DFT results

Task: estimate the DFT-r2SCAN result for CdGeAsP [I212121, orthorhombic].
Answer: formation energy -0.15 eV per atom

Q: What does DFT-r2SCAN give for Ti6CO2 [P-31m]?
A: The formation energy is -1.54 eV per atom.

Task: estimate the DFT-r2SCAN result for CuZnCr4Se8 [F-43m, cubic].
Answer: formation energy -0.78 eV per atom

Q: What does r2SCAN+rVV10 give for Ba4SnTe5 [I4, tetragonal]?
A: The formation energy is -1.71 eV per atom.

Q: What does r2SCAN+rVV10 give for Ba4SiP4 [P-43n, cubic]?
A: The formation energy is -1.21 eV per atom.

Task: estimate the r2SCAN+U result for huntite-type cerium scandium borate.
Answer: formation energy -3.38 eV per atom

Q: What does r2SCAN+rVV10 give for SrAg2SiSe4 [I222, orthorhombic]?
A: The formation energy is -0.86 eV per atom.

Task: estimate the r2SCAN+U result for Ca2NbVO6 [P21/c].
Answer: formation energy -3.17 eV per atom

Task: estimate the r2SCAN+U result for PrCrO4 (praseodymium chromate(V)) [I41/amd, tetragonal].
Answer: formation energy -2.73 eV per atom

Q: What does r2SCAN+rVV10 give for KInTe2 [I4/mcm]?
A: The formation energy is -0.88 eV per atom.

Task: estimate the r2SCAN+U result for La2MgVO6 [R-3, rhombohedral].
Answer: formation energy -3.36 eV per atom

Task: estimate the DFT-r2SCAN result for orthorhombic platinum monogermanide.
Answer: formation energy -0.47 eV per atom
In experiments on PtGe (Pnma), the formation enthalpy is -91 kJ/mol, or -0.47 eV per atom (by direct synthesis calorimetry).